Computed values

[r²SCAN+SOC] lanthanum gallium aluminum germanide (La2GaAl2Ge) in #187 (remark: doubtful: it includes the strain energy of another functional's geometry): formation energy per atom = -0.8 eV/atom
[DFT (r2SCAN)] gamma-triphosphorus pentanitride in #44, -1% [100] uniaxial strain: volume per atom = 9 Å³ per atom [experiment: unstrained P3N5 (Imm2): volume = 9.25 Å³/atom (diffraction)]